Calculated properties

RbTbSe2 [R-3m]
functional: PBE0
V/N: 30.9 Å3/atom
experiment: volume = 30.37 Å³/atom (153 K, diffraction)

CsCl-type CsAu [Pm-3m]
functional: r²SCAN
calculated band gap: 1.32 eV
experiment: band gap = 2.5 eV

lanthanum orthoferrite (FeLaO3)
functional: r²SCAN
a-axis length: 5.611 Å
b-axis length: 7.881 Å
lattice parameter c: 5.561 Å
experiment: a = 3.92 Å (perovskite, on the paper's own axes)

cubic Laves phase Cu2Mg
functional: r²SCAN+D4
formation enthalpy: -0.10 eV/atom
experiment: formation enthalpy = -35 kJ/mol (by solution calorimetry in liquid aluminium)

galena (PbS) [Fm-3m, no. 225], structure from r2SCAN with the rVV10 vdW correction
functional: r²SCAN0
calculated lowest direct bandgap: 1.52 eV
experiment: smallest direct gap = 0.41 eV (rocksalt, 300 K)

hcp Zn [P63/mmc]
functional: LDA
a-axis length: 2.585 Å
lattice parameter c: 4.656 Å
experiment: a = 2.665, c = 4.947 Å (293 K)

hcp Co [P63/mmc]
functional: AM05
stiffness matrix element C33: 478 GPa
stiffness matrix element C44: 114 GPa
stiffness matrix element C66: 115 GPa
experiment: C33 = 358.1 GPa (hcp, single crystal, 298 K, adiabatic), C44 = 78.3 GPa (hcp, single crystal), C66 = 71 GPa (single crystal, ultrasound)

VAgK2S4 [Fddd, no. 70]
functional: BLYP
formation enthalpy: -1.07 eV/atom

orthoferrite FeSmO3
functional: HSEsol
a-axis length: 5.571 Å
b-axis length: 7.623 Å
lattice parameter c: 5.328 Å
experiment: a = 5.591, b = 7.711, c = 5.402 Å (295 K, powder XRD, on the paper's own axes)

Zn3P2S8 [P-4n2, no. 118]
functional: optB86b-vdW
V/N: 21.1 Å3/atom
experiment: volume = 21.31 Å³/atom (diffraction)

Bi3O4Cl [C2/c]
functional: HSE06, corrected for spin-orbit coupling
formation enthalpy: -1.02 eV/atom

Cu4KAsS4 [P2_1, no. 4]
functional: r²SCAN+D4
calculated band gap: 1.39 eV